First-principles data

KRb₂Cu₃P₂ (space group R3̄m); GGA-PBEsol (remark: without LO-TO splitting); maximum zone-center phonon frequency (no LO-TO splitting): 370 cm-1
NiMoO₃ (space group R3̄), biaxially strained by +2% in the (0001) plane, cell otherwise fixed; r²SCAN; nearest-neighbor distance averaged over all atoms: 1.989 Å; shortest Ni nearest-neighbour distance: 1.983 Å; distance from nickel to the furthest atom in its first coordination sphere: 2.159 Å
GeSi₃ (space group I4̄2d), +3% axial strain in the [100] direction; MACE-MPA-0 (machine-learned potential); V/N: 21.3 Å3/atom
Ag₂CdGeSeTe₃ (space group Cm), -1% axial strain in the [100] direction; Hartree-Fock; ΔE vs. the undeformed cell: 0.483 meV per atom; σ (uniaxial, tension positive): -0.464 GPa
Cs2CaCd2Se4 (space group C2/m); HSE; calculated lowest direct bandgap: 2.506 eV
Sc7AlN8 (space group Cmmm); PET-OMat-S (machine-learned potential); bulk elastic modulus: 198 GPa
In3GaS4Te2 (space group P1); HSE; isotropic shear modulus μ (Hill approximation): 12.43 GPa; VRH-averaged elastic modulus E: 31.09 GPa; highest Γ-point phonon frequency of the simulation cell: 383.1 cm-1; energy of mixing ΔE_mix (reference states: Ga₂S₂Te and In₂S₂Te, both in space group Cc): 3.078 meV per atom; ν (Hill average): 0.251; longitudinal acoustic velocity (polycrystalline average): 2.926 km/s
GeSi₇ (space group Cm); r²SCAN (remark: without LO-TO splitting); maximum zone-center phonon frequency (no LO-TO splitting): 510 cm-1
Cu₇Sn (space group Fm3̄m); r²SCAN; calculated E_gap: 0.00 eV
LiRuF₆ (space group P312); DD-PBE0; calculated E_gap: 5.97 eV
MnO (space group P6₃mc); SCAN (remark: not the ground state); calculated E_gap: 0.00 eV [expt.: MnO (Fm-3m): band gap 3.9 eV]
Y₆Pd₂Li₃Ag (space group I4mm); r²SCAN; crystal density: 5.084 g/cm³; nearest-neighbor distance averaged over all atoms: 3.070 Å; a: 5.100 Å; c lattice constant: 21.97 Å; average distance between Ag and its 8 nearest neighbours: 3.149 Å; average distance between Li and its 8 nearest neighbours: 3.204 Å